Computed values

* FeSi-type CrSi: BLYP net magnetization 0.3 μB per atom
* cubic Laves phase Co₂Ta: r2SCAN+rVV10 net magnetization 1.0 μB per atom
* Au₂Zr (space group I4/mmm): B3LYP net magnetization 0.0 μB per atom
* trirutile CoO₆Ta₂: revPBE+D3 (remark: D3 may have made this false; in its own antiferromagnetic order) net magnetization 0.0 μB per atom
* CsGdHgSe₃ (space group Cmcm): HSEsol (remark: in its own antiferromagnetic order) net magnetization 0.0 μB per atom
* monoclinic O₂W: AM05 net magnetization 0.0 μB per atom
* Al₂Mn₃O₁₂Si₃ (space group Ia3̄d): rVV10 (remark: in its own antiferromagnetic order) net magnetization 0.0 μB per atom
* Ba2CoWO6 (space group Fm-3m): PBE+D3 (remark: in its own antiferromagnetic order) net magnetization 0.0 μB per atom; vs experiment: saturation moment per atom 0.21 μB (in a saturating field, 1.6 K, pulsed-field magnetization)
* B₂CeCo₃ (space group P6/mmm): hybrid DFT (HSE06) net magnetization 0.0 μB per atom
* AlB2-type CrB2 (space group P6/mmm): optB88-vdW (remark: in its own antiferromagnetic order) net magnetization 0.0 μB per atom
* hexagonal close-packed Tm: r2SCANh (remark: 4f moments left out) net magnetization 0.7 μB per atom; vs experiment: saturation moment per atom 7.12 μB (observed saturation moment)
* A15 V3Ga (space group Pm-3n): r2SCAN0 (remark: in its own antiferromagnetic order) net magnetization 0.0 μB per atom
* A15 Nb3Pb (space group Pm-3n): optB88-vdW net magnetization 0.0 μB per atom
* inverse spinel Fe₂NiO₄ (space group Imma): revPBE net magnetization 0.3 μB per atom; vs experiment: Fe2NiO4 (inverse spinel, Fd-3m): saturation moment per atom 0.329 μB (0 K)
* 1T-CrTe₂ (space group P3̄m1): revPBE+D3 (remark: D3 may have made this false) net magnetization 0.8 μB per atom; vs experiment: saturation moment per atom 0.5667 μB
* B₄Mn (space group P2₁/c): vdW-DF-cx net magnetization 0.0 μB per atom